| compound | space group | system | method | remark | top optical phonon [cm-1] | measured |
|---|---|---|---|---|---|---|
| K2NaWF6 | Fm-3m | - | PET-OMat-S (machine-learned potential) | without LO-TO splitting | 529 | - |
| In3P2Sb | I-4m2 | at 1.5 GPa | GGA-PBEsol | without LO-TO splitting | 307 | In3P2Sb (alloy, F-43m): highest zone-centre phonon = 295 cm⁻¹ (film, room-temperature Raman scattering) |
| ThHf2O6 | C2/m | - | MACE-MPA-0 (machine-learned potential) | without LO-TO splitting | 669 | - |
| Mg2AuAg | Fm-3m | - | PET-OMAD-S (machine-learned potential) | without LO-TO splitting | 254 | - |
| tetragonal perovskite BTO | - | +1% axial strain in the [001] direction | rigid-ion Morse (force field) | doubtful; without LO-TO splitting | 643 | unstrained BaTiO3 (P4mm): highest zone-centre phonon = 519 cm⁻¹ (polycrystal, Raman) |
| In2PN | R3m | - | SevenNet-l3i5 (machine-learned potential) | without LO-TO splitting | 423 | - |
| glaserite-type K3NaSe2O8 | P-3m1 | +3% uniaxial strain along [1-100] | r²SCAN | without LO-TO splitting | 928 | - |
| TiSiC2 | P63mc | biaxial ε∥ = +1%, (0001) plane | PET-OMAD-S (machine-learned potential) | without LO-TO splitting | 778 | - |
| CsCl-type MgPd | - | +1% axial strain in the [001] direction | AM05 | without LO-TO splitting | 254 | - |
| AuCuSn2 | P-3m1 | - | revPBE+D3(BJ) | without LO-TO splitting | 236 | - |
| double perovskite cesium sodium scandium chloride | - | - | GGA-PBEsol | without LO-TO splitting | 298 | highest zone-centre phonon = 294 cm⁻¹ (Raman spectroscopy) |
| HfZrN2 | P4/mmm | at 3 GPa | SevenNet-0 (machine-learned potential) | without LO-TO splitting | 378 | - |
| wurtzite InSb | P63mc | +2% biaxial strain in the (0001) plane | GGA-PBEsol | without LO-TO splitting | 167 | unstrained InSb (zincblende, F-43m): highest zone-centre phonon = 179.6 cm⁻¹ (300 K, polarized micro-Raman) |
| KNaLi2Se2 | P4mm | biaxial ε∥ = +1%, (001) plane | GGA-PBE | without LO-TO splitting | 374 | - |
| BiSbS3 | - | atomically thin sheet | GGA-PBEsol | without LO-TO splitting | 276 | - |
| GaBP2 | P-4m2 | on the lattice of AlBP2 | PET-OMAD-S (machine-learned potential) | without LO-TO splitting | 654 | - |